compound	functional	shear modulus [GPa]	Young's modulus [GPa]	measured
alpha2-Ti3Al	r2SCAN+rVV10	66	167	shear modulus = 59 GPa, Young's modulus = 145 GPa (α2)